Computed values

Au2 Ba1 O4 Th1 (space group C2/m, no. 12) by DFT-HSE06 => calculated min. direct gap 3.89 eV, mass per unit volume 8.32 g/cm^3
Hf3 N2 O4 Sr1 (space group P1, no. 1) by DFT-HSE06 => calculated min. direct gap 5.00 eV
Ba2 Br1 Cl2 Te1 (space group I4/mmm, no. 139) by DFT-HSE06 => calculated min. direct gap 2.45 eV
Cs1 Ge4 Mg1 Rb1 (space group F-43m, no. 216) by DFT-HSE06 => calculated min. direct gap 1.59 eV
As1 Ca3 Cl3 (space group Pm-3m, no. 221) by DFT-HSE06 => calculated min. direct gap 2.73 eV
Cl6 Cs2 Mg1 Sc1 (space group P-6m2, no. 187) by DFT-HSE06 => calculated min. direct gap 1.79 eV
Cl6 Te1 Tl2 (space group Fm-3m, no. 225) by DFT-HSE06 => calculated min. direct gap 3.43 eV
LiCuSe (space group F-43m) by DFT-HSE06 => calculated min. direct gap 1.77 eV
MgAl2S4 (space group R-3m) by DFT-HSE06 => calculated min. direct gap 3.17 eV; vs observed: MgAl2S4 (Pnma): optical gap = 4.33 eV (at 13 K, by optical absorption, on a single crystal)
Fe1 O3 Ti1 (space group Cmcm, no. 63) by r²SCAN+U => calculated min. direct gap 1.45 eV
Li2CaGeO4 (space group Pmn21) by DFT-HSE06 => calculated min. direct gap 6.01 eV
cubic perovskite PbZrO3 by DFT-HSE06 => calculated min. direct gap 3.48 eV
B2 C2 Mg1 (space group P-3m1, no. 164) by r²SCANh => calculated min. direct gap 2.75 eV, mass per unit volume 2.57 g/cm^3
ordered Cs0.5K0.5Si (space group C2/c, no. 15) by DFT-HSE06 => calculated min. direct gap 2.01 eV
Mn1 Nb1 O6 Pb2 (space group Cm, no. 8) by r²SCAN+U+rVV10 => calculated min. direct gap 1.40 eV
Cs1 H5 Ir1 La1 (space group P4/nmm, no. 129) by DFT-HSE06 => calculated min. direct gap 0.62 eV